Calculations on CaGeTe2 [R-3m] (no spin) with r2SCAN meta-GGA yield a theoretical band gap of 1.8 eV. With HSE06 hybrid DFT, we obtain for Ruddlesden–Popper Cl₂Cs₂I₂Pb a theoretical band gap of 3.1 eV. Experimentally, it has an optical gap of 3.01 eV (diffuse reflectance). With HSE06 hybrid DFT, we obtain for monoclinic LuN₆ScW₂ [Cm] a theoretical band gap of 2.5 eV. Calculations on Ni2Bi6I3 [Imm2] with r2SCAN+rVV10 yield a theoretical band gap of 0.0 eV. Calculations on cubic F₆KMgRh [F4̄3m] with HSE06 hybrid DFT yield a theoretical band gap of 4.1 eV. Calculations on monoclinic NaO₈S₂Sc [C2/m] with HSE06 hybrid DFT yield a theoretical band gap of 6.2 eV. With HSE06 hybrid DFT, we obtain for orthorhombic BaGeKP₂ [Fmmm] a theoretical band gap of 1.0 eV. With HSE06 hybrid DFT, we obtain for tetragonal BrFHg₄ [I4mm] a theoretical band gap of 0.8 eV. With r2SCAN meta-GGA, we obtain for tetragonal Dy₂Hg₂Sn [P4/mbm] (remark: 4f levels left out) a theoretical band gap of 0.0 eV. With DFT (PBEsol), we obtain for Sr5Au4 [P21/c] a theoretical band gap of 0.0 eV. With DD-r2SCANH with spin-orbit coupling, we obtain for monoclinic thallium molybdate [C2] a theoretical band gap of 4.5 eV. Calculations on monoclinic BiCdClSe₂ [C2/m] with r2SCAN+rVV10 yield a theoretical band gap of 1.6 eV. With DD-r2SCANH with spin-orbit coupling, we obtain for orthorhombic Cs₂Te₃ [Cmc2₁] a theoretical band gap of 1.5 eV. Calculations on tetragonal BiO₆RbTi₂ [P4/mmm] with r2SCAN+rVV10 yield a theoretical band gap of 2.6 eV. Calculations on trigonal K₇PSr₂ [P3̄m1] with r2SCAN meta-GGA yield a theoretical band gap of 0.0 eV. With an optimally tuned hybrid with spin-orbit coupling, we obtain for trigonal AgKO₄Sc₂ [P3̄m1] a theoretical band gap of 5.0 eV. Calculations on tetragonal GeLi₂S₄Sr [I4̄2m] with HSE06 hybrid DFT yield a theoretical band gap of 3.1 eV. Experimentally, it has a band gap of 3.75 eV (powder, optical absorption edge). With r2SCAN meta-GGA, we obtain for RbMgSF [P3m1] a theoretical band gap of 4.0 eV. Calculations on rhombohedral GaGe₂Te [R3m] with HSE06 hybrid DFT yield a theoretical band gap of 0.8 eV. With HSE06 hybrid DFT, we obtain for cubic Br₆GeK₂ [Fm3̄m] a theoretical band gap of 1.6 eV. Calculations on rhombohedral CCs₃FO₃ [R3̄c] with r2SCAN meta-GGA yield a theoretical band gap of 4.1 eV. Calculations on rhombohedral F₃O₃Pb₃Rb [R3] with HSE06 hybrid DFT yield a theoretical band gap of 1.9 eV. Calculations on trigonal ordered Na₂.₅Li₂.₅Sb [P3̄m1] with r2SCAN meta-GGA yield a theoretical band gap of 0.0 eV. Calculations on LuCuSeS [P3m1] with HSE06 hybrid DFT yield a theoretical band gap of 2.3 eV. Calculations on rhombohedral MgN₂S₂Th₂ [R3̄m] with r2SCAN meta-GGA yield a theoretical band gap of 2.1 eV. With HSE06 hybrid DFT, we obtain for orthorhombic GaNaOSe [Pmc2₁] a theoretical band gap of 3.4 eV. Calculations on cubic AgCs₂F₆Ir [Fm3̄m] with HSE06 hybrid DFT yield a theoretical band gap of 3.6 eV. With r2SCAN+rVV10, we obtain for tetragonal InLiSiTe₄ [I4̄] a theoretical band gap of 1.9 eV. Calculations on orthorhombic dimolybdenum phosphide [Amm2] with r2SCAN meta-GGA yield a theoretical band gap of 0.0 eV. With rev-vdW-DF2, we obtain for monoclinic BrCl₂Ga [C2/m] a theoretical band gap of 3.5 eV. With HSE06 hybrid DFT, we obtain for Ge3Br2Cl4 [P-1] a theoretical band gap of 3.4 eV. With HSE06 hybrid DFT, we obtain for monoclinic SSeTh [P2₁/m] a theoretical band gap of 3.4 eV.